Calculated properties

According to r2SCAN meta-GGA, Rb2CoF6 (space group Fm-3m) has a volume of 17.0 Å^3/atom. Measurements on it find a volume of 16.82 Å³/atom (diffraction).

According to PET-OMat-S (machine-learned potential), MgHgPb2As4 (space group #5) has a volume of 30.8 Å^3/atom.

At the r2SCAN meta-GGA level, Ti4CoAl3 (space group #8) shows a volume of 15.3 Å^3/atom.

According to PET-OMat-S (machine-learned potential), Ru2Ni2Cu (space group #164) has a volume of 12.4 Å^3/atom.

At the MS-PBEl level, Ca2YAgSe4 (space group #10) shows a volume of 25.8 Å^3/atom.

At the PET-OMat-S (machine-learned potential) level, InAl2As3 (space group #9) shows a volume of 25.3 Å^3/atom.

According to PET-MAD-S 1.6 (machine-learned potential), Tl2HgBr4 (space group #12) has a volume of 34.8 Å^3/atom.

According to r2SCAN meta-GGA, ZnCd3Ta2N6 (space group C2/m) has a volume of 12.2 Å^3/atom.

At the r2SCAN+rVV10 level, Sc3RuAl3Sn2 (space group #189) shows a volume of 19.4 Å^3/atom.

According to DFT (PBEsol), B3PAsSb (space group #8) has a volume of 14.2 Å^3/atom.

At the r2SCAN+D3(BJ) level, bismuth selenochloride (space group #11) shows a volume of 30.1 Å^3/atom.

According to MACE-MPA-0 (machine-learned potential), Cr2MoVN4 (space group #187) has a volume of 8.9 Å^3/atom.